Computed values

Crystal  Symmetry  Case  expt.  Method  Result
Ta3Hf2N5  Amm2  -  -  optB88-vdW  average DOS within approximately ±0.2 eV of the Fermi level 0.472 states/eV per atom
CO2  P3221  at 5 GPa  -  GW (G0W0 from PBEsol)  calculated bandgap 9.15 eV
Hg  P6/mmm  -  -  DFT (PBE)  lowest zone-center optical phonon frequency (negative if imaginary) 11.65 1/cm
LiNaO6Ta2  R3  +1.5% [1-100] uniaxial strain  -  DFT (PBEsol)  calculated Eg^dir 3.266 eV
FeMnNiPt  Pmmm  -  -  PET-OMat-S (machine-learned potential)  lowest zone-center optical phonon frequency (negative if imaginary) 130.2 1/cm
merenskyite (PdTe2)  -  shear strain of +1.12% between the [1-100] and [0001] directions  unstrained PdTe2 (P-3m1): band gap = 0 eV (a metal, no gap)  DFT (PBEsol)  calculated bandgap 0.00 eV
AlInPSb  R3m  -2.4% (0001) biaxial strain  -  DFT (PBEsol)  relative change in the (0001) interplanar spacing 1.585 %
BiFeRu2  Fm-3m  -  -  DFT (PBE)  maximum local spin moment 3.150 μ_B; intraband plasma frequency ωp (isotropic average) 3.780 eV; direction-averaged ρλ 15.29 10⁻¹⁶ Ω m²; Poisson's ratio (Hill) 0.344; speed of sound (longitudinal, polycrystalline) 4.535 km/s; S-wave velocity of the polycrystalline material 2.209 km/s